formula	symmetry	case	experimental value	method	remark	result
PbSnSe2	#166	-	-	PBEsol	-	ΔHf -0.49 eV atom⁻¹
diamond (carbon)	-	+1% biaxial strain in the (001) plane	unstrained C (diamond, Fd-3m): band gap 5.4 eV (0 K)	HSE06@PBE	-	computed electronic band gap 4.88 eV
ordered Cs0.25Li0.75F	#221	-	-	PBEsol	doubtful: the cell and its end members may not have kept one structure	E_mix (ref. LiF and CsF, both Fm-3m) 589.8 meV per atom
SrMoSe4	#88	-	-	PBE	-	computed lowest direct band-gap energy E_dir 0.439 eV
Na3YLu2S6	#12	-	-	LDA	-	cell volume per atom 20.6 Å³/atom
hcp zinc	-	+3.6% uniaxial strain along [11-20]	-	PBE	-	near-Fermi-level density of states (DOS, window half-width ≈ 0.2 eV) 0.239 states/eV per atom; average vF 12.52 10⁵ m/s
ordered TaAs0.5P0.5	#187	-	-	r2SCAN	-	computed electronic band gap 0.00 eV
zinc-blende boron phosphide	#216	-	volume 11.77 Å³/atom (diffraction)	LDA	-	cell volume per atom 11.3 Å³/atom